* Ag2Bi (P6/mmm): PBE (remark: doubtful) electronic density of states near the Fermi level (within about 0.2 eV) 0.411 states/eV per atom
* NbMoS2Se2 (P3m1): SCAN electronic density of states near the Fermi level (within about 0.2 eV) 0.452 states/eV per atom
* Mg7La (P4/mmm): r²SCAN elastic constant C33 53.74 GPa, elastic constant C44 38.83 GPa
* Sr2HfSnO6 (P4/m): PBEsol (remark: doubtful) electron effective mass m* 0.46 m_0
* FeCoB2 (P2_1/m): PBE electronic density of states near the Fermi level (within about 0.2 eV) 0.647 states/eV per atom, spin polarization around the Fermi energy -67.45 %, maximum spin magnetic moment on a single atom 1.024 μ_B
* Sb2TaOsO8 (I-4): SevenNet-0 (machine-learned potential) V/N 13.2 Å³ per atom
* chalcopyrite CuGaS2 (I-42d): PBE V/N 19.5 Å³ per atom; vs experiment: volume 18.72 Å³/atom (diffraction)
* Na2PtH4 (I4/mmm), +3% biaxial strain in the (100) plane, other dimensions held: PBEsol (remark: doubtful) hole conductivity effective mass (directional harmonic mean) 2.283 m_0
* AlCl3 (C2/m), -2.4% biaxial strain in the (001) plane: LDA electron effective mass m* 0.90 m_0
* zinc-blende AlAs (F-43m), -1.6% biaxial strain in the (110) plane: RPBE calculated band gap 1.49 eV; vs experiment: unstrained AlAs (F-43m): band gap 2.16 eV (298 K)
* Ag2CdGeSe4 (Aem2): PET-OMat-S (machine-learned potential) formation energy from the elements -0.31 eV/atom
* ScNaInHg (P4/nmm): PBE (remark: without LO-TO splitting) highest Γ-point phonon frequency 220 cm^-1
* Sc2In2AlN5 (R3m), +0.8% biaxial strain in the (0001) plane: PBEsol V/N 11.3 Å³ per atom
* CuPt-ordered InGaP2 (R3m), +1.5% biaxial strain in the (0001) plane: MACE-MPA-0 (machine-learned potential) lowest zone-centre optic mode frequency (negative when imaginary) 68.39 cm^-1
* LiGe2C4 (Amm2): PBE V/N 12.7 Å³ per atom
* RhCo (R-3m), +1% uniaxial strain along [11-20]: PBE V/N 13.0 Å³ per atom